Computed values

1. monoclinic TaNb5 [C2/m]: r2SCAN (remark: without LO-TO splitting) top zone-centre optical mode 192 cm⁻¹
2. matlockite (PbFCl) [P4/nmm]: vdW-DF3-opt1 formation energy -1.99 eV atom⁻¹; vs lab value: formation enthalpy = -534.7 kJ/mol (298 K)
3. triclinic Cu2InAlSeS3 [P1]: r2SCAN volume 20.5 Å^3/atom
4. rhombohedral Ba2AgCu [R3m], (11-20) biaxial strain, ε = -1%: PBEsol+D3(BJ) mean density of states in a window of roughly ±0.2 eV centred on E_F 0.686 states/eV per atom, average band velocity magnitude at E_F 3.645 10⁵ m/s
5. orthorhombic InGa2AlP4 [Pmm2]: r2SCAN lowest zone-center optical phonon frequency (negative if imaginary) 71.69 cm⁻¹, κ_l,avg (300 K) 35.16 W/mK, average lattice thermal conductivity of the isotopically pure crystal at 300 K 35.89 W/mK
6. trigonal KRbTeSe [P3m1]: PBEsol (remark: doubtful: the gap is so narrow that the bands may be inverted) harmonic mean of the directional hole effective masses 1.155 m0
7. orthorhombic MgCdZn2Te4 [Amm2]: MACE-MPA-0 (machine-learned potential) (remark: without LO-TO splitting) top zone-centre optical mode 246 cm⁻¹
8. orthorhombic MgTiO3 [Cmcm]: MACE-MPA-0 (machine-learned potential) Hill shear modulus 57.02 GPa, isotropic Young's modulus in the Voigt–Reuss–Hill (VRH) scheme 154.1 GPa, Poisson's ratio (Voigt–Reuss–Hill average) 0.351, longitudinal wave speed c_L in a polycrystal 7.866 km/s, v_t (polycrystal) 3.764 km/s, Debye temperature derived from elastic moduli 586.6 K; vs lab value: MgTiO3 (R-3): Debye temperature = 687 K (from elastic constants, from the density and sound velocities measured by Liebermann); MgTiO3 (ilmenite structure, R-3): longitudinal speed of sound = 8.38 km/s (polycrystal), transverse speed of sound = 4.49 km/s (polycrystal)
9. triclinic AgInSnTeSe3 [P1]: HSE06 density 5.456 g/cm3, mean distance to the closest neighbouring atom 2.612 Å, lattice parameter a 6.014 Å, cell parameter along the b axis 6.142 Å, c 7.120 Å, average distance from Te to its 3 nearest neighbors 2.784 Å
10. Ag4ZrTe3S [Cm]: r2SCAN calculated smallest valence-to-conduction band gap at the same k-point 1.937 eV
11. Sc6Ga2N [Fm-3m], -0.5% biaxial strain in the (001) plane: PET-OMat-S (machine-learned potential) strain energy per atom 0.484 meV/atom, average of the two in-plane principal stresses (tension taken as positive) -0.826 GPa
12. monoclinic Sn4PbGeSi2 [Cm]: optB86b-vdW mean density of states in a window of roughly ±0.4 eV centred on E_F 0.157 states/eV per atom